First-principles data

1. orthorhombic MoAl (#65), +3% uniaxial deformation along [100]: r2SCAN a-axis length 3.378 Å, unit-cell edge length b 4.284 Å, lattice parameter c 4.216 Å, mass per unit volume 6.691 g/cc, mean nearest-neighbour (NN) spacing 2.701 Å, minimum first-shell distance around Al 2.701 Å
2. Na3As-type Rb$_{3}$As, (0001) in-plane biaxial strain of -1%: PBE a-axis length 6.112 Å, lattice parameter c 10.93 Å, mass per unit volume 3.113 g/cc, mean nearest-neighbour (NN) spacing 3.561 Å, minimum first-shell distance around Rb 3.529 Å, longest Rb bond length in the first coordination shell 3.993 Å [experiment: unstrained Rb3As (P63/mmc): a = 6.05, c = 10.73 Å (powder, X-ray diffraction)]
3. KYS2 (R-3m), at 3 GPa: PBE a-axis length 3.974 Å, lattice parameter c 21.52 Å, mass per unit volume 3.253 g/cc, mean nearest-neighbour (NN) spacing 2.827 Å, minimum first-shell distance around K 3.111 Å, longest K bond length in the first coordination shell 3.111 Å [experiment: KYS2 (R-3m) at ambient pressure: a = 4.022, c = 21.884 Å (293 K, diffraction)]
4. rhombohedral Sb: PBEsol a-axis length 4.311 Å, lattice parameter c 11.02 Å, mass per unit volume 6.840 g/cc, mean nearest-neighbour (NN) spacing 2.922 Å, minimum first-shell distance around Sb 2.922 Å, longest Sb bond length in the first coordination shell 3.284 Å [experiment: a = 4.3, c = 11.24 Å (A7, hexagonal axes), density 6.6 g/cm³ (293 K)]